Simulation summary

- CdBiS2Br (C2/m), Cl substituting for S (4-fold site), 1 in 12: PBE lattice constant a 13.22 Å, lattice constant b 4.139 Å, lattice constant c 9.706 Å, mean distance from the doped site to its 4 nearest neighbours 2.915 Å, change in volume per atom 1.716 %
- zinc-blende GaN (F-43m): r2SCAN lattice constant a 4.498 Å; vs lab value: a = 4.5 Å (zincblende, 298 K)
- monoclinic SnSi5C6 (Cm), Al-for-Sn substitution, 1 out of 4: PBE lattice constant a 5.493 Å, lattice constant b 9.512 Å, lattice constant c 5.485 Å, mean distance from the doped site to its 4 nearest neighbours 2.020 Å, change in volume per atom -1.157 %
- cubic CdS (F-43m): PBE lattice constant a 5.932 Å, density 4.596 g/cm³, mean distance to the nearest neighbour 2.569 Å, mean distance from S to its 4 nearest neighbours 2.569 Å; vs lab value: a = 5.811 Å (zincblende, 300 K), density = 4.82 g/cm³ (cubic)
- PdSe (P42/m): PBEsol lattice constant a 6.713 Å, lattice constant c 6.913 Å; vs lab value: a = 6.73, c = 6.91 Å (B34)
- hexagonal Ta2VN3 (P-6), Hf-for-Ta substitution (6-fold site), with 25% hafnium: r2SCAN lattice constant a 5.135 Å, lattice constant c 2.860 Å, mean distance from the doped site to its 6 nearest neighbours 2.183 Å
- orthorhombic Ca3Au (Pnma): PBEsol lattice constant a 7.768 Å, lattice constant b 9.738 Å, lattice constant c 6.669 Å, density 4.177 g/cm³, mean distance to the nearest neighbour 2.984 Å, shortest distance between two atoms 2.941 Å; vs lab value: a = 7.795, b = 10, c = 6.78 Å (diffraction, on the paper's own axes)
- tetragonal Pb2ZrTiO6 (P4mm), N-for-O substitution (next to 1 Zr), 1 out of 24: PBE lattice constant a 3.964 Å, lattice constant c 9.204 Å, mean distance from the doped site to its nearest neighbour 2.053 Å, change in volume per atom 0.330 %
- cubic Al4SbAs3 (P-43m), Se-for-As substitution, 1 out of 12: PBEsol lattice constant a 5.803 Å, mean distance from the doped site to its 4 nearest neighbours 2.565 Å, change in volume per atom -0.026 %
- orthorhombic Hg2ZnTe3 (Imm2): PBE lattice constant a 4.585 Å, lattice constant b 13.76 Å, lattice constant c 6.510 Å, density 6.869 g/cm³, mean distance to the nearest neighbour 2.748 Å, shortest distance between two atoms 2.677 Å
- orthorhombic MgScGe2 (Amm2): PBEsol lattice constant a 3.746 Å, lattice constant b 4.041 Å, lattice constant c 9.974 Å
- antifluorite Li2S: PBEsol lattice constant a 5.655 Å, density 1.688 g/cm³, mean distance to the nearest neighbour 2.449 Å, mean distance from S to its 8 nearest neighbours 2.449 Å; vs lab value: a = 5.72 Å (cF12), density = 1.66 g/cm³ (given as specific gravity)
- GeSi2N4 (Pm), C substituting for N (site 3 of 8), 1 in 16: PBEsol lattice constant a 7.753 Å, lattice constant b 2.982 Å, lattice constant c 7.822 Å, mean distance from the doped site to its 3 nearest neighbours 1.830 Å, change in volume per atom 1.118 %
- C11b MoGe2, Bi-for-Ge substitution, 1 out of 18: PBE lattice constant a 3.360 Å, lattice constant c 8.403 Å, mean distance from the doped site to its 10 nearest neighbours 2.842 Å, change in volume per atom 3.020 %
- Ta2Nb3N5 (Amm2), C substituting for N (site 1 of 3), 10% C: PBE lattice constant a 2.884 Å, lattice constant b 14.82 Å, lattice constant c 5.141 Å, mean distance from the doped site to its 6 nearest neighbours 2.234 Å, change in volume per atom 0.448 %
- tetragonal CrFeAl2 (P4/mmm), Mo-for-Cr substitution, 1 out of 8: LDA lattice constant a 2.838 Å, lattice constant c 6.055 Å, mean distance from the doped site to its 14 nearest neighbours 2.767 Å, change in volume per atom 0.936 %